Task: estimate the PBEsol result for GaCuTe2 [P3m1].
Answer: formation energy -0.2 eV/atom
In the lab, GaCuTe2 (I-42d) shows a formation enthalpy of -168.2 kJ/mol.

Task: estimate the PET-OMAD-S (machine-learned potential) result for Zn2SeTe [I-42m].
Answer: formation energy -0.5 eV/atom

Q: What does OFR2 give for Ni3Pd2Co3 [R3m] (remark: doubtful: it includes the strain energy of another functional's geometry)?
A: The formation energy is 0.1 eV/atom.

Q: What does vdW-DF-cx give for Bi2MnZr6 [P-62m] (remark: doubtful: it includes the strain energy of another functional's geometry)?
A: The formation energy is -0.3 eV/atom.

Task: estimate the MACE-MPA-0 (machine-learned potential) result for Sc2Ba2Sb2P [I4/mmm].
Answer: formation energy -1.1 eV/atom

Task: estimate the r2SCAN result for InZn3Ba6Ge4 [C2].
Answer: formation energy -0.6 eV/atom

Q: What does optB88-vdW give for Al3PtCa2 [R-3m] (remark: doubtful: it includes the strain energy of another functional's geometry)?
A: The formation energy is -0.7 eV/atom.

Task: estimate the r2SCAN result for Cu2PdNi5Mg8 [P2/m].
Answer: formation energy -0.1 eV/atom

Q: What does MACE-MPA-0 (machine-learned potential) give for La4Bi3Te [I4/mmm]?
A: The formation energy is -1.2 eV/atom.

Task: estimate the r2SCAN result for Fe4NbZr3P4 [Pm].
Answer: formation energy -0.9 eV/atom

Task: estimate the PBEsol result for Sr3Zn3Ga [P-1].
Answer: formation energy -0.3 eV/atom

Q: What does r2SCAN give for MnFe4PtNi2 [Cm] (remark: doubtful: it includes the strain energy of another functional's geometry)?
A: The formation energy is -0.1 eV/atom.

Q: What does rSCAN give for minium (Pb3O4) (remark: doubtful: it includes the strain energy of another functional's geometry)?
A: The formation energy is -1.3 eV/atom.
In the lab, it shows a formation enthalpy of -718.6 kJ/mol, or -1.064 eV/atom (298 K, Kubaschewski thermochemical tables).

Task: estimate the MS0 result for a two-dimensional (2D) nanosheet of CuTlSe [P4/nmm] (1 layer thick) (remark: doubtful: it includes the strain energy of another functional's geometry).
Answer: formation energy -0.1 eV/atom

Task: estimate the PBEsol result for W3Mo3Si2 [R32].
Answer: formation energy -0.2 eV/atom

Task: estimate the SevenNet-0 (machine-learned potential) result for K6H4ClF [C2/m].
Answer: formation energy -0.9 eV/atom